PBEsol gives a (100) slab of D022 tantalum trialuminide (space group I4/mmm) (7.7 Å thick film) a work function of 4.41 eV. Measurements on TaAl3 (phase not stated) find a work function of 3 eV (1500 K, approximate).
PET-OMAD-S (machine-learned potential) gives a (010) slab of BiPbRh (space group Ima2) (10.1 Å thick film) a surface formation energy of 0.47 J/m^2.
r2SCAN predicts that α-lithium nitride (remark: doubtful: it includes the strain energy of another functional's geometry) has a formation energy of -0.41 eV atom⁻¹. Experimentally, it has a formation enthalpy of -166.1 kJ/mol (powder, high-temperature oxide melt drop solution calorimetry).
r2SCAN gives a substitutional lanthanum impurity at the strontium site (site 2 of 3) in RuTiZrSr₃O₉ (space group P3m1) (La doping level: 16.7%) a DOS within ~0.4 eV of E_F of 0.180 states/eV per atom, a near-E_F spin polarization of -98.11 %, a net spin magnetization integrated over the cell of 3 μ_B and a maximum atom-resolved spin moment of 0.900 μ_B.
PBE+rVV10L predicts that ordered PdGe₀.₅Si₀.₅ (space group Pmc2₁) (remark: doubtful: it includes the strain energy of another functional's geometry) has a formation energy of -0.49 eV atom⁻¹.
PBEsol gives a neutral Cd vacancy (site 3 of 4) in Cd4SSe3 (space group P3m1) (32-atom cell, from the pure elements) a formation enthalpy of 3.20 eV.
PBEsol gives a (010) slab of ordered InP₀.₇₅As₀.₂₅ (space group Cm) (4.2 Å thick film) a computed energy band gap of 1.87 eV.
PBEsol gives ordered Mg₃As₀.₅P₁.₅ (space group R3̄m) a crystallographic density D_x of 2.381 g/cm^3, an average nearest-neighbor distance ⟨d_NN⟩ of 2.593 Å, an a-axis lattice constant of 8.585 Å, a cell parameter along the c axis of 10.28 Å, a mean separation ⟨d⟩ between phosphorus and its 6 closest neighbors of 2.593 Å and a mean separation ⟨d⟩ between arsenic and its 6 closest neighbors of 2.662 Å.
rev-vdW-DF2 predicts that a (110) slab of zinc-blende ZnS (9.5 Å thick film) has an ionisation energy of 6.17 eV. In experiments on it, the ionisation energy is 7.5 eV ((110) face, photoemission).
r2SCAN+D3(BJ) predicts that a neutral selenium vacancy (next to 2 Mo and 1 Nb) in MoWNb₂Se₈ (space group Pmm2) (24-atom supercell) has a DOS within ~0.4 eV of E_F of 0.398 states/eV per atom.
PBEsol gives Mg₃Li (space group Fm3̄m) a bulk modulus of 32 GPa.
r2SCAN gives a neutral tantalum vacancy in VNb₂TaC₃ (space group R3m) (28-atom supercell) a DOS within ~0.4 eV of E_F of 0.461 states/eV per atom.
PET-OMAD-S (machine-learned potential) gives Cd substituting for In (next to 1 S and 3 Te) in In2Te2S (space group Cm) (1 in 12) a ΔE_sub of 0.10 eV.
PET-MAD-S 1.6 (machine-learned potential) predicts that LiAgCl₂ (space group R3̄m) has an average volume per atom of 19.3 Å³/atom.
r2SCAN gives the (010) surface of TiO2 (space group Pnma) (7.5 Å film) an ionisation energy of 8.07 eV. In experiments on TiO2 (phase not stated), the ionisation energy is 7.3 eV.
SevenNet-l3i5 (machine-learned potential) predicts that V2CO (space group R-3m) has an elastic stiffness constant C44 of 208.5 GPa.
r2SCAN gives neutral gallium on the aluminum site in ordered Ga₀.₂₅Al₀.₇₅N (space group P4̄3m) (32-atom supercell) a computed widest band gap in the vicinity of the Fermi level of 3.987 eV and a computed occupied-unoccupied gap of 3.987 eV. Experimentally, Ga0.25Al0.75N (alloy, wurtzite, P63mc) has a band gap of 5.25 eV (film, 300 K, deep-UV photoluminescence).
GFN1-xTB (tight binding) gives AlIn₆P₅As₂ (space group R3m) an elastic stiffness constant C44 of 17.55 GPa.
LDA gives a 2D slab of CdTeMoO₆ (space group P4̄2₁m) (2-layer-thick film) a CBM depth below vacuum of 5.26 eV.
PBE gives neutral nitrogen at an interstitial site in niobium disilicide (NbSi₂) (space group P3₂12) (27-atom supercell) a DOS within ~0.4 eV of E_F of 0.303 states/eV per atom.
PBEsol predicts that a substitutional zinc impurity at the aluminum site in AlLaCaO₄ (space group I4mm) (1 of 5 replaced) has a net spin magnetization integrated over the cell of 1 μ_B and a maximum atom-resolved spin moment of 0.142 μ_B.
PBE gives the (010) surface of YScInN3 (space group Imm2) (4.7 Å film) a CBM depth below vacuum of 2.46 eV.
LDA gives ordered Hf₀.₅Ti₀.₅Se₂ (space group P3̄m1) a DOS within ~0.4 eV of E_F of 0.255 states/eV per atom.
PBEsol gives a substitutional gallium impurity at the tin site (site 2 of 3) in Sn₃HfO₈ (space group Pmmm) (1 of 6 replaced) a ΔE_sub of 1.76 eV.